SnSb4Te7 (P-3m1): theory against experiment

Formation energy: calculated: optB86b-vdW -0.148 eV/atom; rev-vdW-DF2 -0.158 eV/atom; r2SCAN+rVV10 -0.158 eV/atom; rVV10 -0.153 eV/atom; vdW-DF2 -0.143 eV/atom | expt.: -202.4 kJ/mol, or -0.1748 eV/atom (formation enthalpy, 298 K, EMF measurements)
Lattice constant a: calculated: r2SCAN+rVV10 4.317 Å | expt.: 4.295 Å; 4.313 Å (hexagonal, tetradymite-like layered, XRD)
Lattice constant c: calculated: r2SCAN+rVV10 24.22 Å | expt.: 23.973 Å (powder, X-ray diffraction); 23.796 Å (hexagonal, tetradymite-like layered, XRD)